Simulation summary

| Compound | Symmetry | Case | lab value | Theory | Average volume per atom [Å^3/atom] |
|---|---|---|---|---|---|
| CuPt-type In0.5Ga0.5P | - | +1.5% equibiaxial strain in (0001) | - | PBE+D3(BJ) | 23.5 |
| NbScCa2O6 | P4/mmm, #123 | at 3 GPa | - | MACE-MPA-0 (machine-learned potential) | 13.0 |
| Ga3PAs2 | P3m1, #156 | -0.75% equibiaxial strain in (0001) | - | SevenNet-0 (machine-learned potential) | 22.5 |
| Si3As4 | I-43d, #220 | - | - | AM05 | 20.6 |
| WSiO4 | I41md, #109 | - | - | PBEsol | 9.4 |
| Ni4B3 | Pnma | -3% biaxial strain in the (001) plane | unstrained Ni4B3 (Pnma): volume 8.36 Å³/atom (diffraction) | PBEsol | 7.9 |
| gamma-gallium monoselenide | R3m, #160 | - | GaSe (P63/mmc): volume 24.13 Å³/atom (diffraction) | PET-OMAD-S+D3(BJ) (machine-learned potential) | 22.9 |
| w-indium mononitride | - | - | volume 15.39 Å³/atom (diffraction) | PBEsol | 15.4 |
| Ba3ZrTi2O9 | Amm2 | - | - | PET-OMAD-S (machine-learned potential) | 13.2 |
| Ga7P6As | Imm2, #44 | -2% [100] uniaxial strain | - | MACE-MPA-0 (machine-learned potential) | 21.0 |
| Al2BiTiO6 | P4/mmm, #123 | - | - | MACE-MPA-0 (machine-learned potential) | 10.4 |
| Al3Co | R-3m, #166 | - | - | PBE | 14.4 |
| delafossite silver indium oxide | R-3m, #166 | -2.4% equibiaxial strain in (10-10) | unstrained AgInO2 (R-3m): volume 14.63 Å³/atom (diffraction) | PET-OMAD-S (machine-learned potential) | 14.3 |
| Sn3RbCs2I9 | P-3m1, #164 | - | - | r²SCAN | 48.0 |
| hexagonal-diamond germanium | - | - | Ge (Fd-3m): volume 22.64 Å³/atom (298 K, diffraction) | LDA | 21.8 |
| ZnCdMg2S4 | I-42m, #121 | +1.2% equibiaxial strain in (001) | - | PBE | 23.1 |
| Hf2BiKO6 | Amm2, #38 | Amm2 symmetry before relaxation | - | PBE | 14.6 |
| Sn2GeSiO8 | Cmm2 | -1.5% biaxial strain in the (010) plane | - | PBEsol | 10.1 |
| MgSn5O6 | P4mm, #99 | +0.8% equibiaxial strain in (001) | - | PBE+D3(BJ) | 17.5 |
| Sn8AuPt | C222, #21 | - | - | PBEsol | 24.6 |
| NiPd3Ge2Si2 | Pm, #6 | -1% equibiaxial strain in (001) | - | PBE | 15.2 |
| WZrAs2O2 | Cm, #8 | - | - | PBE | 20.2 |
| YSc2N3 | P21/m | - | - | SevenNet-l3i5 (machine-learned potential) | 12.7 |
| MgCr6Al2GaAs3 | P-6m2 | -0.5% biaxial strain in the (0001) plane | - | PET-OMAD-S (machine-learned potential) | 13.6 |